Zr3P2S3 [P-62m], -0.5% uniaxial strain along [0001] / PBEsol / volume 19 Å³/atom
natrite (Na2CO3) / PBE / volume 12 Å³/atom; vs lab value: volume = 11.39 Å³/atom (110 K, diffraction)
Sr3SnTi2O9 [#65], +0.8% equibiaxial strain in (001) / MACE-MPA-0 (machine-learned potential) / volume 13 Å³/atom
HfSiGe2 [#156] / PBEsol / energy of formation 0.3 eV/atom
corundum-type In2O3 [R-3c], +3% shear strain between [1-100] and [0001] / r2SCAN+D3(BJ) (remark: doubtful) / hole mass (harmonic mean over directions) 1.601 m_e
β-GaSe [P63/mmc], at 1.5 GPa / HSE06@PBE / calculated band gap 1.5 eV; vs lab value: GaSe (P63/mmc) at ambient pressure: band gap = 2.0 eV
rutile VO2 [P42/mnm], +1.2% biaxial strain in the (110) plane / PBEsol / strain normal to the (110) plane -0.446 %
MoLi7 [#225] / PET-OMat-S (machine-learned potential) / lowest optical phonon at the zone centre (negative if imaginary) 78.45 cm⁻¹
Sc2GaAlO6 [#187], under 16 GPa / HSE06 / calculated band gap 5.7 eV
Ga5Sb3Bi2 [#160] / PET-OMat-S (machine-learned potential) / bulk modulus 38 GPa
InGa3TeSe3 [#156], +3.6% shear deformation between [1-100] and [11-20] / PBE+D3 (remark: doubtful: the gap is so narrow that the bands may be inverted) / mean electron mass 0.06 m_e
ZrNbMo2N4 [#10], -1.5% equibiaxial strain in (001) / PET-OMat-S (machine-learned potential) / volume 11 Å³/atom
SrCd [Pm-3m] / PBE (remark: without LO-TO splitting) / top optical phonon 100 cm-1
Si3CGe2 [#156] / LDA / volume 17 Å³/atom
PtS [P42/mmc], +1.5% biaxial strain in the (001) plane, other dimensions held / PBE0@PBE / calculated band gap 2.3 eV; vs lab value: unstrained PtS (tetragonal, B17, P42/mmc): optical gap = 0.8 eV (polycrystal)
Nb3CN2 [#187], -3% equibiaxial strain in (0001) / PET-OMat-S (machine-learned potential) / volume 11 Å³/atom
TlPbCl2Br [#51] / SevenNet-l3i5 (machine-learned potential) / lowest optical phonon at the zone centre (negative if imaginary) -29.77 cm⁻¹
Ga3B3N5P [#156] / SevenNet-l3i5 (machine-learned potential) (remark: doubtful: it includes the strain energy of another functional's geometry) / energy of formation -0.3 eV/atom
Al2SeS, isolated sheet, same cell size and shape as Ga2SeS / r2SCAN / electron affinity 3.9 eV
Mg3ZnS3Se [#6] / PBEsol / mean electron mass 0.21 m_e
RuCoPdSi6 [P3m1] / PET-OMat-S (machine-learned potential) / bulk modulus 147 GPa
Sr2NbSnO6 [#123] / MACE-MPA-0 (machine-learned potential) / volume 14 Å³/atom
ZrSiC2 [P63mc], +3% biaxial strain in the (0001) plane / PBEsol / volume 14 Å³/atom
Na3Li2F5 [#166] / SevenNet-l3i5 (machine-learned potential) / energy of formation -2.8 eV/atom